DFT results

When Au$_{13}$Cu$_2$ (P$\bar{1}$) is calculated with GGA-PBEsol, the shear modulus (Hill average) is 22.45 GPa, the Young's modulus (Hill average) is 64.56 GPa, the Poisson's ratio (Hill average) is 0.438, the longitudinal speed of sound in a polycrystal is 3.341 km/s, the transverse speed of sound in a polycrystal is 1.111 km/s and the elastic Debye temperature is 148.2 K.
When a P-on-Se substitution ($\mathrm{P_{Se}}$) in rock-salt SeSn (substituted fraction x = 1/16) is calculated with SevenNet-l3i5 (machine-learned potential), the substitution energy is 0.88 eV.
We ran BEEF-vdW on Rb10CuAuO4Te2 (I4/mmm) and found that its volume is 35.7 Å³/atom.
When the Al$_5$V$_4$ (001) surface (I4/mmm) (3.5 Å slab) is calculated with HSE06 (remark: doubtful: it includes the strain energy of another functional's geometry), the surface energy is 1.98 J/m2.
When TiRuIrSn (Imm2) is calculated with MACE-MPA-0 (machine-learned potential), the bulk modulus is 231 GPa.
We ran BEEF-vdW on a Ni-on-Pt substitution ($\mathrm{Ni_{Pt}}$) in AgNb$_6$Pt (Pm$\bar{3}$) (substituted fraction x = 1/4) and found that its density of states within about 0.4 eV of the Fermi level is 1.105 states/eV per atom.
When the HfIrNb$_2$O$_8$ (010) surface (Cmmm) (10.2 Å slab) is calculated with HSE06 (remark: doubtful: it includes the strain energy of another functional's geometry), the surface energy is 0.69 J/m2.
When a neutral Mg-on-Pd antisite (next to 8 Mg and 6 Pd) in Mg3HfPd4 (P4/mmm) (32-atom cell, from the pure elements) is calculated with LDA (remark: doubtful: it includes the strain energy of another functional's geometry), the formation energy is 1.07 eV.
When Rh3Ni (Pmmm) is calculated with HSEsol, the density of states within about 0.2 eV of the Fermi level is 0.982 states/eV per atom and the mean Fermi velocity is 4.234 10⁵ m/s.
When the (10-10) surface of AuRhO2 (P63/mmc) (5.3 Å film) is calculated with r²SCAN, the surface energy is 1.19 J/m2.
When the Cu$_5$Ni (10$\bar{1}$0) surface (P$\bar{3}$m1) (4.3 Å slab) is calculated with HSE06, the magnetic moment is 0.16 μB/atom.
We ran HSE06 on the InO$_3$Rh perovskite (001) surface (7.9 Å slab) and found that its mean distance to the nearest neighbour is 2.012 Å, its distance between the film's outermost nuclei is 6.883 Å and its shortest distance between two atoms is 1.913 Å.
When AlCu$_2$Mn Heusler alloy is calculated with GGA-PBEsol, the density of states within about 0.4 eV of the Fermi level is 0.383 states/eV per atom, the spin polarisation near the Fermi level is -11.23 % and the largest spin moment on one atom is 3.321 μB. Measurements on AlCu2Mn (Fm-3m) find an ordered moment of 3.7 μB (for Mn, 77 K, neutron diffraction).
We ran GAM on Ta substituting for Sc in ScPdSi (P31m) (1 in 9) and found that its density of states within about 0.4 eV of the Fermi level is 0.548 states/eV per atom.
When a neutral Ni-on-Ta antisite in Ta2Pd9Ni (P4/mmm) (48-atom cell, from the pure elements) is calculated with GGA-PBEsol (remark: doubtful), the formation energy is 1.80 eV.
When KO$_2$Tl (R$\bar{3}$m) is calculated with HISS, the theoretical smallest direct gap is 2.873 eV.
When Sr4Ca4Mg3Ag (P1) is calculated with r²SCAN (remark: doubtful: the cell and its end members may not have kept one structure), the energy of mixing from SrCaAg and SrCaMg in the C2/m structure is 8.888 meV/atom.
When Ag$_2$Al (C2/c) is calculated with GGA-PBEsol, the density of states within about 0.2 eV of the Fermi level is 0.303 states/eV per atom.
We ran HSE06 on Al$_8$Ga$_2$V (P$\bar{1}$) and found that its density of states within about 0.4 eV of the Fermi level is 0.337 states/eV per atom.
We ran PBEsol+DMFT on Ag$_3$Cu$_3$Ti$_4$ (Amm2) (remark: not the ground state) and found that its largest lasting moment of a d shell in the paramagnet is 0.551 μB, its largest instantaneous moment of a d shell is 1.756 μB and its mass enhancement of the quasiparticles is 1.541.
We ran PET-OMat-S (machine-learned potential) on HfIn$_2$Pd$_{12}$Zr (I4/mmm) and found that its volume is 16.3 Å³/atom.
When the Co$_4$IrNi$_3$ (11$\bar{2}$0) surface (P3m1) (3.8 Å slab) is calculated with BLYP (remark: doubtful: it includes the strain energy of another functional's geometry), the surface energy is 1.99 J/m2.
When NbTi (P4/mmm) is calculated with HSE06 (remark: doubtful: it includes the strain energy of another functional's geometry), the formation energy is 0.13 eV/atom.
When a neutral Zn vacancy (10-fold site) in Sc2PdZn5 (P21/m) (32-atom cell, from the pure elements) is calculated with HSE06 (remark: doubtful: it includes the strain energy of another functional's geometry), the formation energy is 0.37 eV.
When the CoF$_6$Pt (10$\bar{1}$0) surface (R$\bar{3}$) (5.8 Å slab) is calculated with GGA-PBEsol, the work function is 7.89 eV.
When a neutral N interstitial in Y3O (P6322) (24-atom cell) is calculated with r²SCAN, the density of states within about 0.4 eV of the Fermi level is 1.056 states/eV per atom.
When a neutral Ti-on-Nb antisite ($\mathrm{Ti_{Nb}}$) (site 1 of 3) in Nb$_3$Ti$_4$ (P2$_1$/m) (supercell of 28 atoms) is calculated with HSE06, the density of states within about 0.4 eV of the Fermi level is 1.056 states/eV per atom.
We ran HSE06 on Ag$_3$CuS$_8$Sn$_2$Zn$_2$ (P1) and found that its theoretical band gap is 0.98 eV.
We ran r²SCAN on MoTaW$_4$ (P$\bar{3}$m1) and found that its density of states within about 0.2 eV of the Fermi level is 0.344 states/eV per atom.
We ran r²SCAN on Al$_4$FeMn$_8$V$_3$ (Pm$\bar{3}$m) (remark: doubtful) and found that its theoretical band gap is 0.00 eV.
We ran HSE06 on the AlBaGa (100) surface (P4/nmm) (4.4 Å slab) and found that its theoretical band gap is 0.39 eV.
We ran GGA-PBEsol on Cd4HgSeTe4 (Imm2) and found that its volume is 33.0 Å³/atom.